Calculated properties

With MACE-MPA-0 (machine-learned potential), we obtain for tetragonal Al3As2Sb [No. 119] ([001] axis strained uniaxially by -0.75%) a V/N of 25.2 Å³/atom.
With MACE-MPA-0 (machine-learned potential), we obtain for AgNbO3 [Pm-3m] a V/N of 13.1 Å³/atom. In experiments on AgNbO3 (Pbcm), the volume is 12.15 Å³/atom (292 K, diffraction).
With DFT-PBEsol, we obtain for rhombohedral ScBiAl2O6 [No. 146] a V/N of 10.3 Å³/atom.
Calculations on rhombohedral GeSi3C [No. 160] (+3.6% (0001) biaxial strain) with GFN1-xTB (tight binding) yield a V/N of 19.2 Å³/atom.
With MACE-MPA-0 (machine-learned potential), we obtain for tetragonal Cu2SrO2 [No. 141] a V/N of 15.1 Å³/atom.
With rev-vdW-DF2, we obtain for AlB4As5 [R3m] a V/N of 15.6 Å³/atom.
With DFT-PBEsol, we obtain for CuAu-ordered InGaSb2 [P-4m2] a V/N of 31.6 Å³/atom.
Calculations on trigonal Ge5C [No. 156] with DFT-PBEsol yield a V/N of 19.1 Å³/atom.
Calculations on tetragonal TiTaCo6 [No. 123] ([100] axis strained uniaxially by +2%) with DFT-PBEsol yield a V/N of 11.3 Å³/atom.
With DFT (LDA), we obtain for cubic lutetium(III) nitride [No. 225] (+0.8% (001) biaxial strain) a V/N of 12.8 Å³/atom. In the lab, unstrained LuN (Fm-3m) shows a volume of 13.53 Å³/atom (diffraction).
Calculations on trigonal InAlN2 [No. 156] with DFT-PBE yield a V/N of 13.2 Å³/atom.
With DFT-PBE, we obtain for monoclinic YAl3O6 [No. 12] (+0.75% (001) biaxial strain) a V/N of 11.8 Å³/atom.